DFT results

## MgPtSn2 (C2, #5)
r2SCAN meta-GGA results
theoretical density: 8.57 g cm⁻³
energy above the convex hull of competing phases: 126 meV/atom
E_coh: 3.90 eV per atom
total density of states (TDOS) at EF: 0.35 per eV per atom

## ZnGeN2 (P-4m2, #115)
r2SCAN meta-GGA results
ΔEf: -0.3 eV per atom

## CaAl2SiC3 (Pnma, #62)
r2SCAN meta-GGA results
bulk modulus B0: 145 GPa

## Rb2La6SnGeTe6 (Fm-3m)
r2SCAN+rVV10 results
shear modulus of elasticity: 27.3 GPa
modulus of elasticity: 68.7 GPa

## Cr3Si4O12 (P-1, #2)
r2SCAN+U+rVV10 results
bulk modulus B0: 66 GPa

## PtTiF7 (P-1, #2)
r2SCAN+rVV10 results
theoretical bandgap energy: 1.2 eV

## Hg2Zn3O5 (P21)
r2SCAN+rVV10 results
ΔEf: -1.2 eV per atom

## Cu3MoO6 (P-1, #2)
r2SCAN meta-GGA results
theoretical density: 5.43 g cm⁻³
energy above the convex hull of competing phases: 33 meV/atom
E_coh: 4.70 eV per atom

## CaRu2O5 (Pnma, #62)
r2SCAN meta-GGA results
volume per atom: 11 Å³ per atom

## La2AlO4 (P63/mmc)
r2SCAN meta-GGA results
net magnetization: 0.0 Bohr magnetons per atom

## P2O5 (C2/c, #15)
GW (G0W0 from r2SCAN) results
theoretical bandgap energy: 9.2 eV
measured: P2O5 (amorphous): optical gap 8.6 eV (UV absorption edge)

## Cu3Fe3Sc5CrO15 (P31m, #157)
r2SCAN+U+rVV10 results
ΔEf: -2.6 eV per atom

## YPO4 (Pnma)
r2SCAN meta-GGA results
bulk modulus B0: 32 GPa
measured: YPO4 (zircon, I41/amd): bulk modulus 132 GPa (ultrasound)

## Mn6CuGaN2 (Amm2, #38)
r2SCAN meta-GGA results
shear modulus of elasticity: 73 GPa
modulus of elasticity: 177 GPa

## Ni2MoSe5 (P3m1, #156)
r2SCAN+rVV10 results
theoretical density: 6.64 g cm⁻³
energy above the convex hull of competing phases: 52 meV/atom
E_coh: 4.13 eV per atom
total density of states (TDOS) at EF: 0.31 per eV per atom

## Ga2RuO6 (Pbcn, #60)
HSE06 hybrid DFT results
theoretical bandgap energy: 1.0 eV

## SrNiC (C2/m, #12)
r2SCAN meta-GGA results
theoretical density: 5.16 g cm⁻³
energy above the convex hull of competing phases: 217 meV/atom
E_coh: 4.63 eV per atom
total density of states (TDOS) at EF: 0.30 per eV per atom

## LiBe4As3 (R3m, #160)
r2SCAN meta-GGA results
ΔEf: -0.2 eV per atom

## VWN3 (Pca21, #29)
r2SCAN+rVV10 results
net magnetization: 0.0 Bohr magnetons per atom

## Ge3As4 (P4/nmm, #129)
r2SCAN+rVV10 results
volume per atom: 20 Å³ per atom

## CuPd2F6 (P21/c, #14)
r2SCAN+rVV10 results
shear modulus of elasticity: 24 GPa
modulus of elasticity: 64 GPa

## MnSi2P4 (Cm)
r2SCAN meta-GGA results
net magnetization: 0.1 Bohr magnetons per atom

## CoGeS4 (P2/m)
r2SCAN+rVV10 results
ΔEf: -0.3 eV per atom

## (111)-oriented V2SiO4 surface (Fddd, #70)
r2SCAN meta-GGA results
surface energy γ: 0.8 J/m2

## YMnO2(BO3) (Pnna, #52)
r2SCAN+U results
maximum local moment m_max: 2.58 μ_B
spontaneous magnetization: 0.00 T
lowest energy among non-FM spin configurations, referenced to FM: -18 meV per magnetic atom

## Ba5SrAuScHf2Ti2O18 (P3m1, #156)
r2SCAN meta-GGA results
ΔEf: -3.1 eV per atom

## Ga2RuO5 (P2/m, #10)
r2SCAN meta-GGA results
maximum local moment m_max: 1.16 μ_B
spontaneous magnetization: 0.00 T

## Sc3FeC4 (Immm, #71), double counting: fixed, bands: pbesol, kelvin: 600
PBEsol+DMFT at 600 K with a fixed double counting results
spectral weight on magnetic ions normalised to the total at the poorer edge of the DMFT energy gap, assigned 0 if there is no gap or a broad band sets it: 0.00 %

## PdGaS3 (P2/m, #10)
r2SCAN+rVV10 results
theoretical minimum direct energy gap: 1.00 eV

## Y2TiN2 (P4/nmm, #129)
r2SCAN meta-GGA results
volume per atom: 16 Å³ per atom

## ScGaTe2Se (Cmc21)
r2SCAN+rVV10 results
ΔEf: -1.0 eV per atom

## cubic LaH2
r2SCAN meta-GGA results
net magnetization: 0.0 Bohr magnetons per atom